Calculations on Bi2Mg6N (space group Fm-3m, No. 225) with DFT (r2SCAN) yield a density of states within about 0.4 eV of the Fermi energy of 0.348 states/eV per atom.
Calculations on the Ga_Al defect (next to 6 Al, 1 Pt and 7 Rh) in Al6PtRh5 (space group C2/m, No. 12) (1 in every 18 substituted) with DFT-PBEsol yield a density of states within about 0.4 eV of the Fermi energy of 0.316 states/eV per atom.
Calculations on the (10-10) face of Pd2Te3 (space group P-3m1, No. 164) (10.6 Å thick film) with DFT-PBEsol yield a density of states within about 0.2 eV of the Fermi energy of 0.344 states/eV per atom.
Calculations on Sn substituting for In in Rh2InSi (space group P4/mmm) (1 in 8) with PET-OMat-S (machine-learned potential) yield a substitution energy E_sub of 0.46 eV.
With hybrid DFT (HSE06), we obtain for the Rh_Al defect (site 2 of 2) in D022 Al3V (1 in every 27 substituted) a substitution energy E_sub of -0.16 eV.
Calculations on the (11-20) face of Hf2NZn (space group R-3m, No. 166) (6.4 Å thick film) with hybrid DFT (HSE06) yield a density of states within about 0.2 eV of the Fermi energy of 0.520 states/eV per atom.
Calculations on ScPd4As2 (space group P42/mnm) with DFT-PBEsol yield a density of states within about 0.4 eV of the Fermi energy of 0.569 states/eV per atom.
Calculations on Ir substituting for Cu (site 2 of 2) in Cu3AsSe4 (space group I-42m) (1 in 12) with r2SCAN+SOC (remark: doubtful: it includes the strain energy of another functional's geometry) yield a substitution energy E_sub of 1.22 eV.
With hybrid DFT (HSE06), we obtain for Co2Hf2Si3Zr (space group Cmcm, No. 63) a density of states within about 0.4 eV of the Fermi energy of 0.495 states/eV per atom.
Calculations on the Al_Zn defect in MgS2Zn (space group Pmn21, No. 31) (1 in every 16 substituted) with hybrid DFT (HSE06) (remark: doubtful) yield a total spin magnetic moment of the cell of 1 μ_B.
With PBEsol+DMFT, we obtain for Ru substituting for Al in chalcopyrite AgAlS2 (space group I-42d) (1 in 10) a largest screened d-shell local moment in the paramagnetic phase of 0.826 μ_B and a largest instantaneous d-electron local moment of 1.519 μ_B.
With r2SCAN+D3(BJ), we obtain for the neutral Zn_Pd defect in Ga2PdSrZn (space group I-4m2, No. 119) (25-atom supercell) a density of states within about 0.4 eV of the Fermi energy of 0.427 states/eV per atom.
With r2SCAN-L, we obtain for the neutral Te_Se defect (site 2 of 4) in HfSe2Te2Zr (space group P3m1, No. 156) (48-atom simulation cell, with respect to the elemental phases) (remark: doubtful: it includes the strain energy of another functional's geometry) a defect formation energy of 0.77 eV.
Calculations on the neutral Vac_Se defect (next to 1 Cd, 1 Hg and 2 Pb) in Cd2Hg2PbSe5 (space group P1, No. 1) (30-atom simulation cell, with respect to the elemental phases) with hybrid DFT (HSE06) (remark: doubtful: it includes the strain energy of another functional's geometry) yield a defect formation energy of 1.10 eV.
Calculations on S2Se3TeZn6 (space group P-4m2, No. 115) with AM05 yield a calculated largest eigenvalue gap in the neighborhood of the Fermi level of 1.167 eV and a calculated energy of the lowest unoccupied state relative to the highest occupied state of 1.167 eV.
Calculations on the (100) surface of RbSrSb (space group P4/nmm) (11.2 Å film) with DFT (r2SCAN) yield an ionization potential of 3.07 eV.
With DFT-PBEsol, we obtain for NbFe (space group Pm-3m) a density of states within about 0.4 eV of the Fermi energy of 0.965 states/eV per atom, an electron spin polarization in an energy window around EF of 49.71 % and a maximum site-projected spin moment of 1.165 μ_B.
Calculations on a (100)-oriented film of Al2Mo2Ti (approximately 10 Å thick, indexed in the ordered unit cell, with Pt on the outermost Al sites) with HISS yield a calculated bandgap of 0.00 eV.
Calculations on a neutral Ti vacancy in TiAlNb2C4 (space group P-1) (32-atom cell, from the pure elements) with DFT (LDA) (remark: doubtful: it includes the strain energy of another functional's geometry) yield a defect formation energy of 8.14 eV.
Calculations on C4In2PbSnTa8 (space group Imm2, No. 44) with SevenNet-l3i5 (machine-learned potential) yield an isotropic aggregate VS of 1.843 km s⁻¹ and an elastic-constant Debye temperature TD of 245.4 K.
With DFT-PBEsol, we obtain for cubic F3Sc a K0 of 98 GPa. Experimentally, it has a bulk modulus of 61 GPa (290 K, neutron powder diffraction).
Calculations on AlIrMgZr (space group F-43m, No. 216) with DFT (LDA) yield an electron band mass of 1.16 m₀.
With DFT (LDA), we obtain for the (010) face of GaS2SbTe (space group Cc, No. 9) (18.6 Å thick film) a CBM depth below vacuum of 4.44 eV.
Calculations on the (001) face of B1 ClNa (14.0 Å thick film) with MS2 yield an ionization potential of 6.92 eV. Experimentally, ClNa (Fm-3m) has an ionisation energy of 9 eV.
Calculations on the (100) face of As2Fe4Y (space group P42/mnm, No. 136) (7.1 Å thick film) with DFT (r2SCAN) yield a magnetization M of 1.64 μB per atom.
With DFT (r2SCAN), we obtain for the (010) face of C6Ta5Zr (space group Cmmm, No. 65) (20.1 Å thick film) a ⟨dNN⟩ of 2.200 Å, a slab thickness d between the centres of the outermost atoms of 18.13 Å and a smallest interatomic separation of 2.081 Å.
Calculations on the neutral Vac_Ti defect in Fe3Ta2Ti (space group P4/mmm, No. 123) (24-atom supercell) with PBEsol+DMFT yield a largest screened d-shell local moment in the paramagnetic phase of 0.737 μ_B and a largest instantaneous d-electron local moment of 1.822 μ_B.
Calculations on the Si_Sn defect in wurtzite-stannite Ag2HgSe4Sn (1 in every 4 substituted) with MACE-MPA-0 (machine-learned potential) yield a substitution energy E_sub of -0.14 eV.
Calculations on As2W (space group Cmc21, No. 36) with PET-OMat-S (machine-learned potential) yield a K0 of 146 GPa.
Calculations on the (100) face of EuGa4 (space group I4/mmm, No. 139) (6.5 Å thick film) with SevenNet-0 (machine-learned potential) yield a surface energy per unit area of 0.56 J/m2.
With DFT (r2SCAN), we obtain for the Mn_Ti defect in GePdTi (space group P31m, No. 157) (1 in every 9 substituted) a cell parameter a of 6.599 Å, a c-axis lattice parameter of 3.713 Å, a ⟨dNN⟩ (dopant site, 11-fold coordination) of 2.844 Å and a relative change in volume per atom of 0.174 %.
With hybrid DFT (HSE06), we obtain for Cu substituting for Ge in Ba2Ga3Al4Ge (space group P-4m2) (1 in 4) a substitution energy E_sub of 0.29 eV.